Relaxed structures from a DFT study of interstitial Al in MoO3 (Pnma)

They can include metastable forms and reference structures, such as a clean host or a free molecule. Learned potentials proposed many of the starting structures, and made any amorphous part.

A periodic cell (AlMo32O96, charge +3), relaxed in r2SCAN+rVV10 with forces of up to 0.24 eV/Å left:
129
Lattice="0 7.3568 -7.8071 0 -7.3568 -7.8071 -13.7642 0 0" pbc="T T T"
Mo -5.374 0.883 -13.969
O -1.259 -0.913 -13.754
O -3.722 0.919 -13.798
O -5.921 -0.933 -13.65
O -9.945 -0.831 -13.56
O -12.635 0.914 -13.599
O -7.698 0.931 -13.636
Mo -8.296 -0.912 -13.356
Mo -1.48 -0.922 -12.023
Mo -1.489 2.759 -12.008
O -3.135 -0.919 -11.855
O -5.606 -2.767 -11.78
O -5.62 0.944 -11.787
O -3.142 2.758 -11.83
O -0.945 -2.757 -11.716
O -12.883 -0.909 -11.697
O -0.937 0.918 -11.704
O -12.901 2.759 -11.693
O -10.698 -2.753 -11.552
O -8.093 -0.915 -11.632
O -10.727 0.955 -11.605
O -8.099 2.763 -11.58
Mo -12.359 -2.757 -11.402
Mo -12.377 0.923 -11.361
Mo -5.353 -2.733 -10.059
Mo -5.381 0.933 -10.06
Mo -5.381 4.585 -10.059
O -3.7 -2.755 -9.904
O -3.729 0.945 -9.904
O -3.729 4.572 -9.903
O -5.945 -4.598 -9.75
O -1.291 -4.595 -9.827
O -7.726 -2.75 -9.794
O -5.912 -0.909 -9.764
O -1.271 -0.915 -9.823
O -1.239 2.762 -9.823
Mo -8.137 -4.598 -9.741
O -12.615 -2.773 -9.682
O -7.791 0.93 -9.739
O -5.964 2.758 -9.743
O -7.79 4.588 -9.733
O -9.875 -4.598 -9.628
O -9.949 -0.949 -9.582
O -12.542 0.914 -9.633
O -9.954 2.758 -9.592
O -12.542 4.605 -9.634
Mo -8.291 -0.906 -9.448
Mo -8.303 2.758 -9.416
Mo -1.519 -4.597 -8.112
Mo -1.531 -0.877 -8.108
Mo -1.495 2.76 -8.105
Mo -1.532 6.395 -8.108
O -3.186 -0.894 -7.963
O -3.15 2.759 -7.964
O -3.187 6.41 -7.963
O -5.601 -6.448 -7.886
O -3.175 -4.595 -7.939
O -5.602 -2.748 -7.887
O -5.633 0.926 -7.875
O -5.633 4.591 -7.876
O -0.935 -6.455 -7.807
O -13.037 -4.598 -7.78
O -8.163 -4.6 -7.846
O -0.933 -2.74 -7.803
O -12.84 -0.934 -7.808
O -0.941 0.921 -7.801
O -12.841 2.76 -7.783
O -0.942 4.598 -7.797
O -12.842 6.452 -7.808
O -10.825 -6.144 -7.717
Al -9.964 -4.599 -7.722
O -10.825 -3.053 -7.718
O -8.043 -0.956 -7.727
O -8.082 2.756 -7.675
O -8.042 6.479 -7.726
O -10.655 0.935 -7.623
O -10.655 4.584 -7.623
Mo -12.552 -6.46 -7.498
Mo -12.551 -2.735 -7.497
Mo -12.314 0.942 -7.488
Mo -12.314 4.577 -7.487
Mo -5.374 -2.722 -6.162
Mo -5.376 0.936 -6.154
Mo -5.376 4.581 -6.155
O -3.722 -2.757 -5.992
O -3.722 0.941 -6.011
O -3.722 4.576 -6.012
O -9.778 -4.598 -5.878
O -5.982 -4.598 -5.879
O -1.288 -4.6 -5.931
O -1.258 -0.921 -5.947
O -1.246 2.756 -5.947
O -7.816 4.592 -5.853
O -12.633 -2.752 -5.791
O -7.698 -2.77 -5.834
O -9.946 -1.008 -5.752
O -5.922 -0.907 -5.843
O -12.571 0.9 -5.775
O -7.816 0.926 -5.847
O -5.949 2.759 -5.844
O -12.571 4.62 -5.775
O -9.985 2.759 -5.698
Mo -8.332 2.759 -5.652
Mo -8.071 -4.597 -5.473
Mo -8.296 -0.927 -5.548
Mo -1.48 -0.916 -4.217
Mo -1.478 2.759 -4.223
O -3.134 2.758 -4.058
O -5.619 -2.784 -3.979
O -3.135 -0.918 -4.048
O -5.606 0.927 -3.973
O -0.937 -2.756 -3.901
O -12.883 -0.929 -3.89
O -0.945 0.919 -3.905
O -12.875 2.759 -3.92
O -10.727 -2.792 -3.797
O -8.094 -0.928 -3.824
O -8.054 2.762 -3.843
O -10.697 0.915 -3.743
Mo -12.377 -2.761 -3.554
Mo -12.359 0.92 -3.594
Mo -5.353 0.895 -2.252
O -3.7 0.918 -2.098
O -5.911 -0.93 -1.958
O -1.271 -0.929 -2.016
O -7.725 0.911 -1.992
O -12.615 0.935 -1.874
O -9.948 -0.89 -1.774
Mo -8.291 -0.932 -1.64

A periodic cell (AlMo32O96, charge +1), relaxed in r2SCAN+rVV10 with forces of up to 0.13 eV/Å left:
129
Lattice="0 7.3568 -7.8071 0 -7.3568 -7.8071 -13.7642 0 0" pbc="T T T"
O -5.949 -0.945 -13.728
O -1.226 -0.924 -13.726
O -3.696 0.815 -13.705
O -7.825 0.932 -13.688
Mo -5.347 0.824 -13.607
O -12.553 0.927 -13.589
O -10.016 -0.915 -13.546
Mo -8.361 -0.91 -13.416
Mo -1.443 -0.922 -12.001
Mo -1.453 2.759 -12.003
O -5.632 -2.788 -11.785
O -3.101 -0.937 -11.824
O -5.623 0.922 -11.795
O -3.113 2.757 -11.835
O -0.91 -2.761 -11.698
O -12.849 -0.919 -11.716
O -8.099 -0.917 -11.692
O -0.92 0.92 -11.701
O -12.865 2.758 -11.71
O -8.17 2.761 -11.665
O -10.665 -2.784 -11.578
O -10.666 0.941 -11.59
Mo -12.326 -2.759 -11.41
Mo -12.323 0.923 -11.411
Mo -5.379 -2.68 -10.018
O -3.727 -2.667 -9.899
O -3.731 0.93 -9.866
O -3.732 4.587 -9.863
O -1.252 -4.595 -9.808
O -7.86 -2.773 -9.834
O -5.968 -0.922 -9.804
O -1.223 -0.921 -9.821
O -7.818 0.926 -9.79
Mo -5.382 0.944 -9.825
O -5.953 2.759 -9.831
O -1.226 2.762 -9.83
O -7.818 4.591 -9.785
Mo -5.382 4.573 -9.817
Mo -8.436 -4.598 -9.685
O -5.937 -4.599 -9.696
O -12.553 -2.755 -9.687
O -10.011 -0.903 -9.671
O -12.542 0.916 -9.686
O -12.543 4.602 -9.687
O -10.081 -4.599 -9.596
O -10.018 2.758 -9.621
Mo -8.358 -0.911 -9.514
Mo -8.363 2.758 -9.499
Mo -1.482 -4.597 -8.089
Mo -1.452 -0.916 -8.098
Mo -1.442 2.759 -8.104
Mo -1.452 6.433 -8.098
O -7.94 -4.599 -7.878
O -3.151 -4.595 -7.92
O -3.11 -0.894 -7.929
O -5.613 0.939 -7.901
O -3.102 2.76 -7.932
O -5.613 4.579 -7.898
O -3.11 6.408 -7.928
O -0.942 -6.433 -7.795
O -5.637 -6.307 -7.841
O -12.873 -4.598 -7.815
Al -6.11 -4.597 -7.843
O -5.638 -2.889 -7.844
O -0.941 -2.762 -7.79
O -12.867 -0.923 -7.804
O -8.12 -0.933 -7.785
O -0.911 0.924 -7.8
O -12.849 2.759 -7.81
O -8.103 2.757 -7.763
O -0.91 4.594 -7.795
O -12.866 6.44 -7.804
O -8.119 6.453 -7.784
O -10.677 -6.442 -7.683
O -10.677 -2.754 -7.684
O -10.667 0.906 -7.68
O -10.667 4.612 -7.681
Mo -12.335 -6.435 -7.506
Mo -12.335 -2.761 -7.506
Mo -12.325 0.917 -7.506
Mo -12.325 4.601 -7.506
Mo -5.392 0.95 -6.065
Mo -5.391 4.567 -6.058
O -5.954 -4.597 -5.991
O -3.742 0.948 -5.967
O -3.74 4.569 -5.965
O -1.239 -4.601 -5.922
O -7.825 -2.77 -5.884
O -3.698 -2.653 -5.898
O -5.951 -0.894 -5.923
O -1.226 -0.909 -5.919
O -7.826 0.927 -5.89
O -5.985 2.758 -5.922
O -1.233 2.756 -5.918
O -7.825 4.59 -5.893
O -10.014 -4.598 -5.81
O -12.552 -2.766 -5.781
Mo -5.35 -2.662 -5.795
O -12.543 0.924 -5.781
O -10.01 2.759 -5.795
O -12.543 4.594 -5.78
O -10.016 -0.925 -5.74
Mo -8.36 2.759 -5.653
Mo -8.371 -4.598 -5.581
Mo -8.361 -0.929 -5.609
Mo -1.443 -0.916 -4.194
Mo -1.446 2.758 -4.194
O -5.622 -2.76 -3.986
O -3.101 -0.9 -4.018
O -5.633 0.947 -3.979
O -3.104 2.756 -4.007
O -0.921 -2.758 -3.898
O -12.849 -0.92 -3.909
O -8.1 -0.924 -3.884
O -0.909 0.922 -3.886
O -12.864 2.759 -3.899
O -8.155 2.76 -3.868
O -10.665 -2.779 -3.781
O -10.665 0.945 -3.772
Mo -12.323 -2.762 -3.604
Mo -12.326 0.919 -3.603
Mo -5.38 0.841 -2.215
O -3.729 0.828 -2.092
O -5.969 -0.917 -1.994
O -1.223 -0.924 -2.014
O -7.86 0.933 -2.029
O -10.011 -0.936 -1.863
O -12.552 0.916 -1.879
Mo -8.358 -0.927 -1.706

A periodic cell (AlMo32O96, atomic moments summing to 0.9 μB), relaxed in r2SCAN+rVV10 with forces of up to 0.13 eV/Å left:
129
Lattice="0 7.3568 -7.8071 0 -7.3568 -7.8071 -13.7642 0 0" pbc="T T T"
O -5.932 -0.937 -13.723
O -1.226 -0.923 -13.725
O -3.7 0.831 -13.699
O -7.802 0.931 -13.674
O -10.019 -0.92 -13.551
Mo -5.356 0.835 -13.6
O -12.553 0.925 -13.593
Mo -8.359 -0.916 -13.429
Mo -1.446 -0.922 -11.999
Mo -1.452 2.758 -12.001
O -5.629 -2.781 -11.769
O -3.102 -0.933 -11.821
O -5.616 0.925 -11.784
O -3.11 2.757 -11.828
O -0.914 -2.76 -11.698
O -12.852 -0.918 -11.72
O -8.108 -0.89 -11.682
O -0.922 0.919 -11.7
O -12.865 2.758 -11.715
O -8.172 2.761 -11.693
O -10.667 -2.773 -11.588
O -10.667 0.94 -11.594
Mo -12.324 -2.758 -11.417
Mo -12.322 0.922 -11.418
Mo -5.385 -2.684 -9.998
O -3.728 -2.678 -9.884
O -3.734 0.933 -9.85
Mo -8.443 -4.598 -9.797
O -1.242 -4.595 -9.812
O -7.826 -2.746 -9.797
O -5.947 -0.918 -9.791
O -1.226 -0.921 -9.82
O -7.79 0.931 -9.767
Mo -5.388 0.946 -9.81
O -5.948 2.76 -9.824
O -1.225 2.762 -9.827
O -7.79 4.588 -9.762
Mo -5.388 4.573 -9.803
O -3.733 4.585 -9.848
O -5.947 -4.599 -9.701
O -12.552 -2.754 -9.691
O -10.012 -0.914 -9.673
O -12.546 0.916 -9.691
O -10.014 2.759 -9.653
O -12.547 4.601 -9.692
O -10.088 -4.598 -9.643
Mo -8.355 -0.923 -9.525
Mo -8.357 2.759 -9.548
Mo -1.474 -4.597 -8.09
Mo -1.453 -0.917 -8.095
Mo -1.445 2.759 -8.101
Mo -1.453 6.434 -8.095
O -7.967 -4.599 -7.87
O -3.138 -4.596 -7.921
O -3.109 -0.895 -7.921
O -5.611 0.941 -7.887
O -3.102 2.76 -7.926
O -5.61 4.578 -7.884
O -3.109 6.41 -7.92
O -0.939 -6.435 -7.795
O -5.631 -6.295 -7.837
O -12.868 -4.598 -7.819
Al -6.176 -4.598 -7.847
O -5.632 -2.901 -7.841
O -0.938 -2.761 -7.79
O -12.867 -0.922 -7.809
O -8.125 -0.915 -7.774
O -0.914 0.923 -7.799
O -12.852 2.759 -7.815
O -8.125 2.758 -7.764
O -0.913 4.594 -7.794
O -12.867 6.439 -7.809
O -8.125 6.436 -7.774
O -10.675 -6.446 -7.688
O -10.675 -2.749 -7.689
O -10.669 0.909 -7.689
O -10.669 4.609 -7.69
Mo -12.329 -6.436 -7.513
Mo -12.329 -2.76 -7.513
Mo -12.324 0.917 -7.513
Mo -12.324 4.601 -7.513
O -5.952 -4.597 -5.986
Mo -5.405 0.95 -6.046
Mo -5.404 4.567 -6.04
O -1.237 -4.601 -5.921
O -7.802 -2.769 -5.871
O -3.702 -2.669 -5.894
O -5.934 -0.902 -5.918
O -1.226 -0.91 -5.918
O -3.75 0.951 -5.948
O -5.983 2.758 -5.913
O -1.233 2.756 -5.917
O -3.749 4.566 -5.946
O -10.026 -4.598 -5.829
O -12.552 -2.765 -5.786
Mo -5.357 -2.674 -5.789
O -12.546 0.922 -5.787
O -7.8 0.907 -5.842
O -10.04 2.759 -5.81
Mo -8.386 2.759 -5.751
O -12.546 4.595 -5.786
O -7.801 4.611 -5.846
O -10.018 -0.918 -5.744
Mo -8.376 -4.598 -5.638
Mo -8.359 -0.922 -5.622
Mo -1.446 -0.916 -4.192
Mo -1.447 2.758 -4.192
O -5.614 -2.762 -3.976
O -3.102 -0.904 -4.015
O -5.629 0.941 -3.964
O -3.103 2.756 -4.003
O -0.923 -2.759 -3.897
O -8.109 -0.952 -3.875
O -12.852 -0.921 -3.913
O -0.913 0.921 -3.885
O -12.863 2.758 -3.904
O -8.187 2.76 -3.87
O -10.666 -2.778 -3.786
O -10.667 0.935 -3.782
Mo -12.322 -2.761 -3.611
Mo -12.324 0.918 -3.609
Mo -5.386 0.845 -2.195
O -3.729 0.838 -2.077
O -5.948 -0.92 -1.982
O -1.227 -0.925 -2.013
O -7.826 0.907 -1.993
O -10.012 -0.926 -1.865
O -12.551 0.915 -1.883
Mo -8.354 -0.916 -1.718

A periodic cell (AlMo32O96, charge +2, atomic moments summing to 0.9 μB), relaxed in r2SCAN+rVV10 with forces of up to 0.15 eV/Å left:
129
Lattice="0 7.3568 -7.8071 0 -7.3568 -7.8071 -13.7642 0 0" pbc="T T T"
Mo -5.365 0.887 -13.964
O -3.71 0.92 -13.782
O -1.267 -0.914 -13.749
O -5.898 -0.929 -13.641
O -9.942 -0.845 -13.566
O -12.646 0.915 -13.601
O -7.663 0.93 -13.63
Mo -8.288 -0.921 -13.366
Mo -1.489 -0.923 -12.018
Mo -1.498 2.759 -12.003
O -5.594 -2.766 -11.77
O -3.143 -0.92 -11.847
O -5.6 0.946 -11.777
O -3.15 2.758 -11.82
O -0.955 -2.758 -11.713
O -12.894 -0.91 -11.7
O -0.949 0.918 -11.7
O -12.909 2.759 -11.697
O -10.704 -2.749 -11.552
O -8.094 -0.883 -11.622
O -10.736 0.947 -11.61
O -8.083 2.761 -11.621
Mo -12.363 -2.758 -11.405
Mo -12.383 0.921 -11.368
Mo -5.381 0.933 -10.051
Mo -5.381 4.585 -10.051
Mo -5.355 -2.736 -10.049
Mo -8.138 -4.597 -9.852
O -3.698 -2.764 -9.888
O -3.726 0.948 -9.881
O -3.726 4.57 -9.879
O -1.304 -4.595 -9.824
O -7.693 -2.734 -9.771
O -5.889 -0.906 -9.757
O -1.277 -0.915 -9.82
O -1.245 2.762 -9.82
O -5.935 -4.598 -9.749
O -12.625 -2.772 -9.684
O -7.764 0.927 -9.717
O -5.956 2.759 -9.742
O -7.764 4.592 -9.713
O -9.874 -4.597 -9.629
O -9.947 -0.964 -9.578
O -12.554 0.914 -9.639
O -9.959 2.759 -9.647
O -12.555 4.604 -9.64
Mo -8.286 -0.919 -9.461
Mo -8.307 2.759 -9.493
Mo -1.532 -4.597 -8.107
Mo -1.537 -0.879 -8.103
Mo -1.498 2.759 -8.099
Mo -1.537 6.397 -8.103
O -3.19 -0.892 -7.955
O -3.152 2.76 -7.954
O -3.19 6.408 -7.954
O -5.576 -6.454 -7.879
O -3.185 -4.596 -7.929
O -5.576 -2.742 -7.88
O -5.632 0.93 -7.863
O -5.632 4.588 -7.864
O -0.947 -6.454 -7.804
O -13.05 -4.598 -7.785
O -8.156 -4.6 -7.831
O -0.946 -2.741 -7.799
O -12.848 -0.934 -7.81
O -0.947 0.92 -7.798
O -12.853 2.759 -7.786
O -0.947 4.599 -7.794
O -12.848 6.452 -7.81
O -10.837 -6.132 -7.718
Al -9.918 -4.599 -7.749
O -10.836 -3.065 -7.718
O -8.039 -0.943 -7.722
O -8.113 2.756 -7.703
O -8.038 6.466 -7.721
O -10.665 0.94 -7.637
O -10.665 4.577 -7.637
Mo -12.55 -6.455 -7.502
Mo -12.549 -2.74 -7.501
Mo -12.321 0.94 -7.493
Mo -12.321 4.579 -7.493
Mo -5.365 -2.726 -6.157
Mo -5.386 0.936 -6.143
Mo -5.386 4.582 -6.143
O -3.709 -2.758 -5.976
O -3.727 0.947 -5.996
O -3.727 4.57 -5.997
O -9.792 -4.598 -5.888
O -5.951 -4.598 -5.883
O -1.298 -4.6 -5.927
O -1.267 -0.919 -5.942
O -1.25 2.756 -5.942
O -12.645 -2.753 -5.793
O -7.663 -2.768 -5.827
O -9.943 -0.994 -5.758
O -5.898 -0.911 -5.834
O -12.575 0.9 -5.777
O -7.786 0.9 -5.801
Mo -8.353 2.759 -5.782
O -5.955 2.759 -5.84
O -12.575 4.62 -5.777
O -7.786 4.618 -5.805
O -10.004 2.759 -5.707
Mo -8.288 -0.918 -5.559
Mo -8.072 -4.598 -5.538
Mo -1.49 -0.915 -4.211
Mo -1.488 2.759 -4.218
O -3.143 2.758 -4.057
O -5.599 -2.785 -3.97
O -3.143 -0.916 -4.04
O -5.594 0.927 -3.963
O -0.949 -2.756 -3.898
O -12.894 -0.927 -3.893
O -0.955 0.92 -3.902
O -12.882 2.759 -3.92
O -10.736 -2.784 -3.802
O -8.095 -0.96 -3.814
O -8.072 2.761 -3.842
O -10.705 0.911 -3.743
Mo -12.383 -2.76 -3.561
Mo -12.363 0.92 -3.598
Mo -5.355 0.897 -2.242
O -3.698 0.926 -2.082
O -5.889 -0.932 -1.951
O -1.278 -0.929 -2.013
O -7.693 0.896 -1.967
O -12.625 0.935 -1.876
O -9.948 -0.875 -1.769
Mo -8.286 -0.919 -1.653

A periodic cell (AlMo32O96, charge +2, atomic moments summing to 0.9 μB), relaxed in r2SCAN+rVV10 with forces of up to 0.10 eV/Å left:
129
Lattice="0 7.3568 -7.8071 0 -7.3568 -7.8071 -13.7642 0 0" pbc="T T T"
O -5.926 -0.962 -13.728
O -1.23 -0.925 -13.728
Mo -5.33 0.814 -13.665
O -3.682 0.806 -13.71
O -7.811 0.93 -13.676
O -12.556 0.926 -13.585
O -10.019 -0.912 -13.526
Mo -8.367 -0.908 -13.405
Mo -1.441 -0.925 -12.005
Mo -1.448 2.759 -12.005
O -5.631 -2.777 -11.779
O -3.103 -0.938 -11.827
O -5.631 0.915 -11.81
O -3.113 2.757 -11.833
O -0.916 -2.762 -11.699
O -12.855 -0.92 -11.712
O -8.091 -0.922 -11.68
O -0.924 0.919 -11.703
O -12.871 2.759 -11.707
O -8.164 2.761 -11.652
O -10.667 -2.785 -11.571
O -10.668 0.941 -11.581
Mo -12.33 -2.759 -11.406
Mo -12.328 0.922 -11.406
Mo -5.379 -2.685 -10.048
O -3.731 -2.684 -9.901
Mo -5.387 0.94 -9.928
O -3.739 0.924 -9.89
O -5.932 2.759 -9.855
Mo -5.385 4.579 -9.916
O -3.737 4.595 -9.887
O -1.264 -4.595 -9.81
O -7.84 -2.773 -9.817
O -5.948 -0.912 -9.771
O -1.228 -0.921 -9.824
O -7.807 0.928 -9.783
O -1.222 2.762 -9.832
O -7.806 4.59 -9.778
Mo -8.44 -4.598 -9.678
O -5.905 -4.599 -9.671
O -12.556 -2.757 -9.684
O -10.012 -0.905 -9.654
O -12.546 0.916 -9.682
O -12.546 4.602 -9.683
O -10.081 -4.599 -9.581
O -10.021 2.759 -9.601
Mo -8.362 -0.911 -9.501
Mo -8.37 2.759 -9.488
Mo -1.484 -4.597 -8.092
Mo -1.452 -0.915 -8.102
Mo -1.441 2.76 -8.11
Mo -1.451 6.432 -8.102
O -7.934 -4.6 -7.865
O -3.157 -4.597 -7.913
O -3.114 -0.889 -7.932
O -5.625 0.966 -7.919
O -3.106 2.761 -7.948
O -5.623 4.553 -7.915
O -3.114 6.404 -7.931
O -0.948 -6.434 -7.797
O -5.632 -6.31 -7.806
O -12.884 -4.598 -7.812
Al -6.115 -4.597 -7.831
O -5.633 -2.886 -7.81
O -0.948 -2.762 -7.792
O -12.874 -0.923 -7.802
O -8.116 -0.931 -7.771
O -0.915 0.924 -7.802
O -12.853 2.759 -7.806
O -8.094 2.757 -7.751
O -0.914 4.594 -7.797
O -12.874 6.44 -7.802
O -8.115 6.451 -7.77
O -10.681 -6.439 -7.677
O -10.681 -2.757 -7.677
O -10.669 0.904 -7.672
O -10.669 4.615 -7.673
Mo -12.341 -6.434 -7.502
Mo -12.341 -2.762 -7.501
Mo -12.329 0.916 -7.502
Mo -12.329 4.601 -7.501
Mo -5.403 0.957 -6.145
Mo -5.402 4.558 -6.136
O -5.917 -4.598 -5.978
O -3.757 0.956 -5.988
O -3.756 4.559 -5.983
O -1.244 -4.601 -5.924
O -7.811 -2.769 -5.872
O -3.684 -2.646 -5.903
O -5.93 -0.878 -5.924
O -1.23 -0.908 -5.922
O -7.814 0.93 -5.883
O -5.974 2.758 -5.862
O -1.24 2.756 -5.923
O -7.813 4.587 -5.885
O -10.013 -4.599 -5.79
O -12.556 -2.765 -5.777
Mo -5.332 -2.655 -5.849
O -12.547 0.923 -5.777
O -10.015 2.759 -5.784
O -12.546 4.595 -5.777
O -10.019 -0.929 -5.719
Mo -8.372 -4.598 -5.57
Mo -8.367 -0.931 -5.597
Mo -8.368 2.759 -5.643
Mo -1.442 -0.913 -4.198
Mo -1.448 2.758 -4.2
O -5.629 -2.752 -4
O -3.104 -0.898 -4.021
O -5.632 0.936 -3.977
O -3.11 2.756 -4.015
O -0.925 -2.757 -3.901
O -12.855 -0.919 -3.905
O -8.091 -0.92 -3.873
O -0.915 0.923 -3.887
O -12.87 2.758 -3.897
O -8.159 2.759 -3.852
O -10.668 -2.778 -3.773
O -10.667 0.946 -3.764
Mo -12.328 -2.761 -3.599
Mo -12.33 0.92 -3.599
Mo -5.382 0.847 -2.248
O -3.734 0.846 -2.095
O -5.95 -0.925 -1.963
O -1.229 -0.924 -2.017
O -7.838 0.933 -2.013
O -12.555 0.917 -1.876
O -10.01 -0.934 -1.846
Mo -8.361 -0.927 -1.693
